DFT results

MgCu₂WN₄ (space group I4̄2m, tetragonal), -1.5% [100] uniaxial strain | r2SCAN meta-GGA | mean atomic volume: 12.0 Å^3/atom
CaMg₂CdTe₃Se (space group Fmm2, orthorhombic) | DFT (PBEsol) | mean atomic volume: 26.5 Å^3/atom
Ga₄BP₅ (space group R3m, rhombohedral) | DFT-LDA | mean atomic volume: 18.2 Å^3/atom
La4BiTe3 (space group Cmmm) | r2SCAN meta-GGA | mean atomic volume: 34.9 Å^3/atom
Ga₂Si₂O₇ (space group C2/m, monoclinic), -2.4% [001] uniaxial strain | DFT (PBEsol) | mean atomic volume: 10.3 Å^3/atom
Ba4Mg4AlGa3 (space group I4mm), -1.5% uniaxial strain along [110] | PET-OMat-S (machine-learned potential) | mean atomic volume: 31.2 Å^3/atom
La₂FeNiO₆ (space group R3̄, rhombohedral) | r2SCAN meta-GGA | mean atomic volume: 11.4 Å^3/atom
TiMoCo6 (space group P-6m2), at 4 GPa | PET-OMat-S (machine-learned potential) | mean atomic volume: 11.2 Å^3/atom
Pb₂Hg₄SSe₅ (space group P3m1, trigonal) | DFT (PBEsol) | mean atomic volume: 31.0 Å^3/atom
CuIn₂AsSe₂ (space group I4̄m2, tetragonal) | r²SCAN-L | mean atomic volume: 26.2 Å^3/atom
La₂BiSbO₄Te₂ (space group Amm2, orthorhombic) | r2SCAN meta-GGA | mean atomic volume: 20.8 Å^3/atom
Pb₄CdTe₅ (space group I4/mmm, tetragonal) | BLYP | mean atomic volume: 37.2 Å^3/atom
Zr2MnIr2CuAl2 (space group Fmm2) | DFT (PBEsol) | mean atomic volume: 14.9 Å^3/atom
Ir6NiRu (space group Cmmm), -1.2% biaxial strain in the (001) plane | DFT (PBEsol) | mean atomic volume: 13.4 Å^3/atom
Co₃PtPdNi₇ (space group Fmmm, orthorhombic) | EAM (force field) | mean atomic volume: 11.5 Å^3/atom
HfSnS₃Se (space group Cm, monoclinic), -2.4% [010] uniaxial strain | r²SCAN+D3(BJ) | mean atomic volume: 23.4 Å^3/atom
vacancy-ordered double perovskite Rb₂SnCl₆ (space group Fm3̄m, cubic) | DFT (PBEsol) | mean atomic volume: 28.4 Å^3/atom; vs experiment: volume = 28.94 Å³/atom (diffraction)
PdAu (space group Fd3̄m, cubic) | EAM (force field) | mean atomic volume: 15.8 Å^3/atom
Cd₃Se₂Te (space group P3m1, trigonal) | DFT (PBEsol) | mean atomic volume: 30.2 Å^3/atom
MgTaRuCu (space group F4̄3m, cubic) | HSE06 hybrid DFT | mean atomic volume: 14.9 Å^3/atom
Pt₂PdNi₃ (space group P3m1, trigonal) | SevenNet-l3i5 (machine-learned potential) | mean atomic volume: 13.9 Å^3/atom
Co₂Ag₂Ru (space group I4mm, tetragonal) | PET-OMat-S (machine-learned potential) | mean atomic volume: 14.2 Å^3/atom
Bi₂FeAlO₆ (space group P4/mmm, tetragonal) | MACE-MPA-0 (machine-learned potential) | mean atomic volume: 11.6 Å^3/atom
PbSb₂O₆ (space group P3̄1m, trigonal) | r2SCAN meta-GGA | mean atomic volume: 14.7 Å^3/atom; vs experiment: volume = 14.54 Å³/atom (diffraction)
C₂₂H₂₄Se₄ (space group P1̄, triclinic) | r²SCAN+D3(BJ) | mean atomic volume: 10.4 Å^3/atom
RuPd₄PtSi₃ (space group Amm2, orthorhombic) | N12 | mean atomic volume: 14.0 Å^3/atom
Sb₂O₃ (space group P6₃mc, hexagonal) | HSE06 hybrid DFT | mean atomic volume: 13.7 Å^3/atom; vs experiment: Sb2O3 (Fd-3m): volume = 17.34 Å³/atom (diffraction)
BaSr₂Hg₄ (space group Immm, orthorhombic) | DFT (PBEsol) | mean atomic volume: 31.6 Å^3/atom
Rh₄Co₄Hg₄Al₃Ga (space group P4̄3m, cubic), P = 6 GPa | PET-OMat-S (machine-learned potential) | mean atomic volume: 14.3 Å^3/atom
CuO (space group P42/mmc) | DFT (PBEsol) | mean atomic volume: 10.7 Å^3/atom; vs experiment: CuO (C2/c): volume = 9.85 Å³/atom (diffraction)
Sn₄Ge₄SeSTe₆ (space group Pm, monoclinic), (001) biaxial strain, ε = +1% | PET-OMAD-S (machine-learned potential) | mean atomic volume: 27.2 Å^3/atom
SrCaCu₂As₂ (space group P3̄m1, trigonal) | PET-MAD-S 1.6 (machine-learned potential) | mean atomic volume: 21.0 Å^3/atom